Calculated properties

ordered Mg0.5Cd0.5GeO3 (space group R3, rhombohedral)
functional: vdW-DF
remark: doubtful: it includes the strain energy of another functional's geometry
heat of formation: -1.8 eV per atom

Heusler Ag2LiSn (space group Fm-3m, cubic)
functional: RPBE
computed band gap Eg: 0.0 eV

Cd2MgSSe2 (space group I-4m2, tetragonal)
functional: GGA-PBE
remark: doubtful
ε∞ (isotropic average): 5.973
isotropically averaged refractive index n(λ → ∞): 2.444

LuO7Si2Y (space group C2, monoclinic), -0.8% equibiaxial strain in (001)
functional: GGA-PBE
longest O bond length in the first coordination shell: 1.648 Å
strain along the (001) plane normal: 0.881 %

HgS3Zn2 (space group P3m1, trigonal), -0.5% equibiaxial strain in (0001)
functional: r2SCAN meta-GGA
strain along the (0001) plane normal: 0.340 %

ordered Hf0.25Ti0.75O2 (space group C2/m, monoclinic)
functional: GGA-PBE
remark: doubtful
electron band mass: 0.98 m0

RhCoAl2 (space group P4/mmm), -1.5% uniaxial strain along [100]
functional: MACE-MPA-0 (machine-learned potential)
remark: without LO-TO splitting
maximum zone-center phonon frequency (no LO-TO splitting): 366 cm⁻¹

iron monosilicide (space group C2/m, monoclinic)
functional: PET-OMat-S (machine-learned potential)
heat of formation: -0.3 eV per atom
experiment: FeSi (P213): formation enthalpy -19.2 kcal/mol (298 K, listed as formation energy)

ordered Hf0.5Zr0.5S2 (space group Pc, monoclinic)
functional: GGA-PBEsol
computed lowest direct bandgap: 0.962 eV

ZnSnO2 (space group P4mm), at 3 GPa
functional: GLLB-SC
remark: doubtful
hole effective mass mh* harmonically averaged over directions: 0.696 m0

CNNbRu (space group P3m1, trigonal)
functional: MACE-MPA-0 (machine-learned potential)
remark: without LO-TO splitting
maximum zone-center phonon frequency (no LO-TO splitting): 382 cm⁻¹

hcp Co (space group P63/mmc), -4.5% biaxial strain in the (0001) plane
functional: r2SCAN meta-GGA
computed band gap Eg: 0.0 eV
experiment: unstrained Co (P63/mmc): band gap 0 eV (a metal, no gap)

In4Te2SeS (space group Pm)
functional: SCAN
hole effective mass mh* harmonically averaged over directions: 0.159 m0

ordered HfSn0.5Si0.5O4 (space group I-4m2, tetragonal), +1.5% equibiaxial strain in (100)
functional: GGA-PBEsol
softest optical mode frequency at q = 0 (negative if unstable): -39.33 cm⁻¹
ε∞ (isotropic average): 4.409
isotropically averaged refractive index n(λ → ∞): 2.100

S5Sc2Zn2 (space group P-3m1, trigonal)
functional: PBE+D3(BJ)
hole effective mass mh* harmonically averaged over directions: 1.037 m0
arithmetic mean of the Voigt and Reuss shear moduli: 31.29 GPa
E_Hill: 79.15 GPa
single-crystal elastic constant C11: 135.3 GPa
single-crystal elastic constant C12: 41.14 GPa

delafossite CoO2Pd, -1.5% [11-20] uniaxial strain, lateral dimensions fixed
functional: GGA-PBEsol
remark: doubtful
density of states within about 0.2 eV of the Fermi energy: 0.168 states/eV per atom

hcp Sr (space group P63/mmc)
functional: GGA-PBEsol
cell volume per atom: 52 Å³/atom
experiment: Sr (Fm-3m): volume 56.32 Å³/atom (diffraction)

CaMnN2 (space group P63/mmc, hexagonal), +1% equibiaxial strain in (11-20)
functional: GGA-PBE
cell volume per atom: 11 Å³/atom

Al2PAs (space group P-4m2)
functional: r2SCAN meta-GGA
cell volume per atom: 22 Å³/atom

SrCu2As2 (space group P-3m1)
functional: SevenNet-l3i5 (machine-learned potential)
cell volume per atom: 21 Å³/atom

ZrSn3Se8 (space group R-3m)
functional: GGA-PBEsol
cell volume per atom: 26 Å³/atom

Fe5Pt3 (space group Im-3m, cubic)
functional: GGA-PBE
magnetic moment per atom: 2.0 μB per atom

ordered Sn0.5Ge0.5O2 (space group Cmmm, orthorhombic), shear strain of +1.8% between the [001] and [010] directions
functional: GGA-PBEsol
remark: without LO-TO splitting
maximum zone-center phonon frequency (no LO-TO splitting): 774 cm⁻¹

Al4CoNiRh2 (space group I4mm, tetragonal)
functional: optB88-vdW
density of states within about 0.2 eV of the Fermi energy: 0.442 states/eV per atom